Computed values

Crystal	Space group	System	Theory	Remark	Result	measured
Ga2SeS	-	nanosheet	DFT-PBE	-	theoretical direct gap E_g,dir 2.143 eV	-
Sn3Ge5	P3m1, no. 156	-1% biaxial strain parallel to (0001)	PBEsol0	doubtful: the step to a band edge, which was taken from another method's bands, may not hold here	theoretical E_gap 0.00 eV	-
LiOH	P4/nmm, no. 129	+1% biaxial strain parallel to (001)	HSE06@PBE	-	theoretical E_gap 6.18 eV	-
WMoS3Se	Cm	+2.25% shear strain between [001] and [010]	r2SCAN+D3(BJ)	-	strain energy E_s 2.575 meV per atom; shear stress component 1.972 GPa	-
Al3PAsSb	P3m1, no. 156	ε_[11-20] = -2%, uniaxial	PET-OMAD-S+D3(BJ) (machine-learned potential)	-	wavenumber of the lowest-lying optical phonon at the Brillouin zone centre (negative if imaginary) 48.59 1/cm	-
Ba2BiTaO6	Pmm2	+2% uniaxial strain along [001]	PET-MAD-S 1.6 (machine-learned potential)	-	V/N 17.7 Å3/atom	-
ZrHf2Nb2N5	Imm2	on the lattice of ZrRu2Nb2N5	DFT-PBE	-	D(E) averaged from about 0.2 eV below to about 0.2 eV above E_F 0.390 states/eV per atom	-
geikielite (MgTiO3)	R-3, no. 148	-	r2SCAN+D3(BJ)	-	G_H 97.61 GPa; E_Hill 248.8 GPa; C11 352.1 GPa; C12 149.8 GPa; C13 95.61 GPa	-
LaYO3	P3m1, no. 156	under 7.5 GPa	GW (G0W0@PBE)	-	theoretical E_gap 5.88 eV	-
ScAl3N4	Pm, no. 6	-	mBJ	doubtful	average electron effective mass 0.42 mₑ	-
Co	Im-3m	-	DFT-PBE	-	magnetic moment per atom 1.75 μB per atom	saturation moment per atom 1.41 μB (bcc)
BiNbC2	P3m1, no. 156	-	PBE+D3(BJ)	-	calculated density 7.825 g/cm³; avg. NN distance r_NN 2.170 Å; length of lattice vector a 3.587 Å; unit-cell edge length c 18.62 Å; mean distance between the Nb site and its first-shell neighbors 2.114 Å	-
ScTeCl	-	sheet, +3% biaxial strain in its plane	HSEsol	doubtful	E_vac − E_CBM 3.27 eV	-
Pd2Ag3	P4/mmm, no. 123	-	EAM (force field)	without LO-TO splitting	top zone-centre optical mode 178 1/cm	-
MgGeO2	C2/m, no. 12	under 5 GPa	HSE06@PBE	-	theoretical E_gap 3.38 eV	-
FeNi2	Cmcm	-	DFT-PBE	-	enthalpy of formation -0.07 eV per atom	-
NbO2	I41/a, no. 88	-0.75% biaxial strain parallel to (001)	DFT-PBEsol	-	strain perpendicular to the (001) plane 0.624 %	-
Hf2TaNbN4	P2/m, no. 10	under 8 GPa	DFT-PBE	-	V/N 11.0 Å3/atom	-
IrMo2Al	P4/mmm	-	DFT-PBEsol	-	enthalpy of formation -0.21 eV per atom	-
InGaN2	P3m1, no. 156	-	DFT-PBEsol	doubtful: it includes the strain energy of another functional's geometry	enthalpy of formation -0.21 eV per atom	-
Mg3STe2	P3m1	-	PET-OMAD-S+D3(BJ) (machine-learned potential)	-	incompressibility 43 GPa	-
NiIn4	Ccce	+1% biaxial strain in the (001) plane	DFT-PBE	-	length of lattice vector a 6.324 Å; unit cell dimension b 12.32 Å; unit-cell edge length c 6.189 Å; calculated density 7.136 g/cm³; avg. NN distance r_NN 2.716 Å; shortest center-to-vertex distance in the In coordination polyhedron 2.716 Å	-
BiSbSeTe2	-	nanosheet, uniaxially strained in-plane by +4.5%, normal to a shortest lattice vector, remaining dimensions unchanged	DFT-r2SCAN	-	average electron effective mass 0.11 mₑ	-
NaSbTe2	R-3m, no. 166	-	DFT-PBEsol	-	enthalpy of formation -0.44 eV per atom	-
MgY2Te4	P-6m2	-	MACE-MPA-0 (machine-learned potential)	without LO-TO splitting	top zone-centre optical mode 251 1/cm	-
hexagonal FeGe	-	-	DFT-PBEsol	-	V/N 13.9 Å3/atom	FeGe (P213): volume 12.89 Å³/atom (diffraction)
HfZrCN	R3m, no. 160	+1.5% biaxial strain parallel to (0001)	SevenNet-l3i5 (machine-learned potential)	-	V/N 12.7 Å3/atom	-
Na2Si2O5	P4/mmm	-	SevenNet-l3i5 (machine-learned potential)	-	enthalpy of formation -2.23 eV per atom	Na2Si2O5 (phase not stated): formation enthalpy -588.55 kcal/mol (single crystal, 298.15 K, HF solution calorimetry)
hexagonal close-packed Ni	-	under uniaxial strain of +1.6% in the [1-100] direction, other dimensions fixed	DFT-PBEsol	without LO-TO splitting	top zone-centre optical mode 298 1/cm	-
B2PN	P-4m2, no. 115	-0.8% biaxial strain parallel to (001)	DFT-r2SCAN	without LO-TO splitting	top zone-centre optical mode 931 1/cm	-
Cu3Zn3P4	P-43m, no. 215	-	PET-OMAD-S (machine-learned potential)	-	enthalpy of formation 0.04 eV per atom	-
Ti6GaPb	P-6m2	-	DFT-PBE	-	length of lattice vector a 5.855 Å; unit-cell edge length c 4.741 Å; calculated density 6.655 g/cm³; avg. NN distance r_NN 2.890 Å; shortest center-to-vertex distance in the Pb coordination polyhedron 2.928 Å; longest center-to-vertex distance in the Pb coordination polyhedron 2.932 Å	-